Simulation summary

Formula	Space group	System	Theory	Remark	Result	measured
M'-yttrium tantalate	P2/c	-0.5% biaxial strain in the (100) plane	AM05	-	mean atomic volume 12.1 Å3/atom	unstrained YTaO4 (P2/c): volume 12.25 Å³/atom (diffraction)
CrVSe2Te2	P-6m2	+1.5% biaxial strain in the (0001) plane	GGA-PBE	-	net magnetization 0.49 μB per atom	-
potassium hexachloroniobate(V) (KNbCl6)	F-43m	-	PBE+D3(BJ)	-	lowest Γ-point phonon frequency excluding acoustic modes (imaginary reported as negative) -27.13 cm⁻¹	-
La2RuAlO6	P4/mmm	at 5 GPa	SevenNet-0 (machine-learned potential)	-	mean atomic volume 11.6 Å3/atom	-
Cs4PdNiAs4	C2/m	-	PET-OMat-S (machine-learned potential)	-	formation energy from the elements -0.45 eV per atom	-
ilmenite-type LiTaO3	R-3	-	PBE0@PBE	-	calculated energy band gap 6.93 eV	LiTaO3 (R3c): band gap 4.7 eV
Pb2RuTaO6	P4/mmm	+2% uniaxial strain along [001], other dimensions held	GGA-PBEsol	-	D(E) averaged from about 0.2 eV below to about 0.2 eV above E_F 0.295 states/eV per atom; spin polarization near E_F -41.16 %; largest atomic spin magnetic moment 0.727 μ_B; E(ε) − E(0) 5.092 meV atom⁻¹; uniaxial stress (tension positive) 6.597 GPa	-
ordered Ga0.25Al0.75As0.75Sb0.25	Ima2	-	HSE06 hybrid DFT	-	calculated energy band gap 1.31 eV	-
PtCdPb	Imma	-	GGA-PBE	-	calculated energy band gap 0.00 eV	-
pyrite-type tin dioxide	Pa-3	at 2 GPa	PBEsol+D3	-	effective mass of electrons 0.10 m₀	SnO2 (P42/mnm) at ambient pressure: electron mass 0.3 m_e (density-of-states)
HfZrGeSiO8	P-1	-	GGA-PBE	-	effective mass of electrons 0.44 m₀	-
ordered Sn0.75Si0.25O2	Immm	+1.5% biaxial strain in the (001) plane	rigid-ion Morse (force field)	-	mean atomic volume 11.3 Å3/atom	-
Gd2AuSn4	P-4m2	+2.4% uniaxial strain along [100]	GGA-PBEsol	-	D(E) averaged from about 0.2 eV below to about 0.2 eV above E_F 0.539 states/eV per atom; spin polarization near E_F -21.29 %; largest atomic spin magnetic moment 6.794 μ_B; E(ε) − E(0) 2.423 meV atom⁻¹; uniaxial stress (tension positive) 1.299 GPa	-
PbZrO3	Amm2	+2.25% shear strain between [001] and [010]	mBJ	-	calculated lowest direct bandgap 3.998 eV	-
Mo2Se3Te	P3m1	-2.4% biaxial strain in the (0001) plane	PBE+D3(BJ)	doubtful	orientationally averaged electronic relative permittivity ε_r,∞ 15.87; zero-frequency electronic refractive index (directional average) 3.984	-
Ga5AlAs6	P3m1	+1.6% uniaxial strain along [1-100]	GLLB-SC	-	effective mass of electrons 0.03 m₀	-
hcp ruthenium	-	-0.5% biaxial strain in the (0001) plane	EAM (force field)	-	lowest Γ-point phonon frequency excluding acoustic modes (imaginary reported as negative) 154.2 cm⁻¹	-
LiAgClBr	P4/mmm	-	revTPSS	-	effective mass of electrons 0.28 m₀	-
ordered HfGe0.5Si1.5	C2	-	GGA-PBE	doubtful: it includes the strain energy of another functional's geometry	formation energy from the elements -0.47 eV per atom	-
Ga5AlP5As	Cm	+1% biaxial strain in the (001) plane, other dimensions held	HSE06@PBE	-	calculated energy band gap 1.17 eV	-
3C-SiC	F-43m	-	GGA-PBEsol	-	volumetric mass density 3.215 g/cc; ⟨d_NN⟩ 1.888 Å; unit cell dimension a 4.359 Å; smallest separation between any silicon atom and another atom 1.888 Å	density 3.21 g/cm³ (3C), a = 4.37 Å (zincblende)
ZrSeS	P213	-	GGA-PBEsol	-	mean atomic volume 21.5 Å3/atom	-
CrMoN2	P-3m1	-	GGA-PBE	-	D(E) averaged from about 0.2 eV below to about 0.2 eV above E_F 0.664 states/eV per atom; average v_F 4.435 10⁵ m/s	-
Se	Pmma	-	PBE+D3(BJ)	doubtful: it relaxed to a cell whose proportions differ from the given one's by over 8%	mean atomic volume 21.9 Å3/atom	Se (P21/c): volume 30.13 Å³/atom (diffraction)
PdNi3	Pmmm	-	SevenNet-0 (machine-learned potential)	without LO-TO splitting	top zone-centre optical mode 267 cm⁻¹	-
Ag3Li3Sn2	Pmm2	-	PET-OMAD-S (machine-learned potential)	-	mean atomic volume 17.3 Å3/atom	-
RhPtCuAl	F-43m	at 9 GPa	WC	-	D(E) averaged from about 0.2 eV below to about 0.2 eV above E_F 0.674 states/eV per atom; average v_F 4.056 10⁵ m/s	-
WMo2	P-3m1	-2.4% uniaxial strain along [0001]	GGA-PBEsol	without LO-TO splitting	top zone-centre optical mode 239 cm⁻¹	-
AlIn5SbAs5	Pm	-	PBE0	-	calculated energy band gap 1.19 eV	-
Al3As2Sb	Imm2	-2% biaxial strain in the (001) plane	r2SCAN+D3(BJ)	-	mean atomic volume 24.1 Å3/atom	-
K2ZnO2	Immm	-	GGA-PBEsol	-	formation energy from the elements -1.20 eV per atom	-
ordered Ga0.5Al0.5P0.75As0.25	Cm	+0.5% uniaxial strain along [001]	PET-OMAD-S (machine-learned potential)	-	E(ε) − E(0) 0.167 meV atom⁻¹; uniaxial stress (tension positive) 0.531 GPa	-